{"formula": "TiZrN2", "sg": "C2/m", "case": "-0.8% uniaxial strain along [010]", "xc": "PET-OMAD-S (machine-learned potential)", "V/N [Å³ per atom]": 10.5}
{"formula": "HfTi2SiO8", "sg": "Immm", "xc": "PBEsol", "V/N [Å³ per atom]": 10.3}
{"formula": "ordered ZrS1.5Se0.5", "sg": "Fmm2", "case": "at 12 GPa", "xc": "rVV10", "V/N [Å³ per atom]": 17.6}
{"formula": "GeBi4Se7", "sg": "P-3m1", "xc": "rev-vdW-DF2", "V/N [Å³ per atom]": 27.8}
{"formula": "Y4Au4SiGe3", "sg": "Cm", "case": "-1.2% biaxial strain in the (010) plane", "xc": "PBEsol", "V/N [Å³ per atom]": 19.8}
{"formula": "D022 VPt3", "sg": "I4/mmm", "case": "+2.4% biaxial strain in the (001) plane", "lab value": "unstrained VPt3 (I4/mmm): volume 14.36 Å³/atom (diffraction)", "xc": "MEAM (force field)", "V/N [Å³ per atom]": 15.0}
{"formula": "cubic perovskite potassium niobate", "case": "at 16 GPa", "lab value": "KNbO3 (P4mm) at ambient pressure: volume 12.98 Å³/atom (diffraction)", "xc": "LAK", "V/N [Å³ per atom]": 12.4}
{"formula": "ScSCl", "sg": "R3m", "xc": "rev-vdW-DF2", "V/N [Å³ per atom]": 28.3}
{"formula": "C4H10N4O2", "sg": "P-1", "lab value": "volume 8.77 Å³/atom (295 K, diffraction)", "xc": "HSE06+D3", "V/N [Å³ per atom]": 8.3}
{"formula": "CuCNS", "sg": "P63mc", "case": "-2.4% uniaxial strain along [1-100]", "lab value": "unstrained CuCNS (Pbca): volume 16.53 Å³/atom (diffraction)", "xc": "PET-OMat-S (machine-learned potential)", "V/N [Å³ per atom]": 17.3}
{"formula": "MoRu2Al6", "sg": "Fmmm", "case": "-0.5% biaxial strain in the (001) plane", "xc": "PBEsol", "V/N [Å³ per atom]": 14.1}
{"formula": "scheelite-type NaO4I", "case": "-1% biaxial strain in the (001) plane", "lab value": "unstrained NaO4I (I41/a): volume 14.18 Å³/atom (diffraction)", "xc": "PET-OMAD-S (machine-learned potential)", "V/N [Å³ per atom]": 14.3}